{"formula": "(010)-oriented Cd2 Mg1 Te5 Zn2 surface", "sg": "No. 44", "case": "4.5 Å thick", "xc": "DFT-PBEsol", "calculated min. direct gap [eV]": 2.067}
{"formula": "Al1 As3 Ga1 In1", "sg": "No. 8", "xc": "DFT-r2SCAN", "calculated min. direct gap [eV]": 1.078}
{"formula": "PbI2 (lead diiodide)", "sg": "No. 186", "case": "ultrathin sheet, 2 ML", "expt.": "bulk PbI2 (4-layer polytype, P63mc): band gap 2.56 eV (4.2 K)", "xc": "RPBE+D3", "calculated min. direct gap [eV]": 2.625}
{"formula": "AlGa2N3", "sg": "Imm2", "case": "(100) surface, 6.3 Å film", "expt.": "AlGa2N3 (alloy, P63mc): band gap 4.09 eV (film, photoluminescence peak)", "xc": "DFT-PBEsol", "calculated min. direct gap [eV]": 2.057}
{"formula": "CoP2 (cobalt diphosphide)", "sg": "No. 14", "case": "(010) facet, 11.1 Å thick", "expt.": "bulk CoP2 (P21/c): band gap 0.34 eV (powder, temperature dependence of resistivity)", "xc": "B3LYP", "remark": "doubtful: the step to a band edge, which was taken from another method's bands, may not hold here", "calculated min. direct gap [eV]": 1.238}
{"formula": "Ag1 Br2 Cu1", "sg": "No. 160", "xc": "PBE+U", "calculated min. direct gap [eV]": 1.184}
{"formula": "(0001)-oriented alpha-gallia surface", "sg": "No. 167", "case": "4.5 Å thick", "expt.": "bulk Ga2O3 (corundum, R-3c): smallest direct gap 5.32 eV", "xc": "PBE+D3(BJ)", "calculated min. direct gap [eV]": 2.284}
{"formula": "(100)-oriented ordered CdS0.5Se0.5 surface", "sg": "No. 31", "case": "6.3 Å thick", "xc": "HSE06@PBE", "calculated min. direct gap [eV]": 2.425}
{"formula": "Mo1 S3 Se1 W1", "sg": "No. 8", "xc": "GLLB-SC", "calculated min. direct gap [eV]": 2.042}
{"formula": "Cd1 In1 O4 Sc1", "sg": "No. 160", "xc": "DFT-r2SCAN", "calculated min. direct gap [eV]": 1.750}
{"formula": "monoclinic InSe", "sg": "C2/m", "case": "sheet, 1 layer", "expt.": "bulk InSe (layered): smallest direct gap 1.42 eV (optical)", "xc": "PBE+D3", "calculated min. direct gap [eV]": 2.030}
{"formula": "BiSb3Te6", "sg": "Pm", "case": "sheet, 1 layer", "expt.": "bulk BiSb3Te6 (alloy, R-3m): band gap 0.17 eV (FTIR absorption edge)", "xc": "HSEsol", "calculated min. direct gap [eV]": 1.229}
{"formula": "KF (potassium fluoride)", "sg": "No. 225", "expt.": "band gap 10.9 eV", "xc": "PW91", "calculated min. direct gap [eV]": 6.361}
{"formula": "(10-10)-oriented Pb2 Se1 Sn1 Te2 surface", "sg": "No. 164", "case": "7.8 Å thick", "xc": "DFT (LDA)", "calculated min. direct gap [eV]": 0.635}
{"formula": "NaBS2 (sodium metathioborate)", "sg": "No. 14", "case": "(110) facet, 8.5 Å thick", "xc": "DFT-HSE06", "calculated min. direct gap [eV]": 3.149}
{"formula": "Al2BN3", "sg": "Cmc21", "case": "(100) surface, 13.4 Å film", "xc": "DFT (LDA)", "calculated min. direct gap [eV]": 2.905}